Simulation summary

Within GGA-PBEsol, CrSnO4 (space group P2_13) is found to have a mh* (harmonic average over directions) of 2.747 m_e, a G_VRH of 19.92 GPa, a Young's modulus (Voigt–Reuss–Hill average) of 48.94 GPa, an elastic stiffness c11 of 58.40 GPa and an elastic stiffness c12 of 15.87 GPa.

Within MACE-MPA-0 (machine-learned potential), LaRh2Zn4 (space group I4/mmm) is found to have a lowest zone-centre optic mode frequency (negative when imaginary) of 79.30 cm^-1.

ScInZn2Rh2O8 (space group C2/m) was studied in HSE, where its atomic volume equals 12 Å^3/atom.

Y2GaSi2 (space group P4/mbm) was studied in r²SCAN, where its atomic volume equals 21 Å^3/atom.

BiTeF (space group P3m1) was studied in vdW-DF3-opt2, where its theoretical lowest direct band-gap energy E_dir equals 1.123 eV.

Within SCAN+rVV10, B4P2AsSb (space group Amm2) (at 2.5 GPa) is found to have a theoretical bandgap of 0.8 eV.

Mg3ZnSeTe3 (space group R3m) was studied in HSE, where its theoretical lowest direct band-gap energy E_dir equals 2.390 eV.

Within r²SCAN+D3(BJ), Li2H4O2BrI (space group Pmm2) (-0.5% uniaxial strain along [001]) is found to have a strain energy per atom of 0.040 meV/atom and a uniaxial stress (tension positive) of -0.181 GPa.

Within r²SCAN, PdCoO2 delafossite (5 GPa) is found to have a theoretical bandgap of 0.0 eV. When PdCoO2 (delafossite, R-3m) at ambient pressure is measured, the band gap is 0 eV (metallic, no gap).

InAl5P6 (space group C222) (in the InAl5As6 lattice) was studied in HSE, where its theoretical lowest direct band-gap energy E_dir equals 2.504 eV.

Within LDA, TaPdGe (space group P-62m) is found to have a DOS within ~0.2 eV of EF of 0.781 states/eV per atom.

PtPb2 (space group Fm-3m) was studied in optB86b-vdW, where its theoretical bandgap equals 0.0 eV.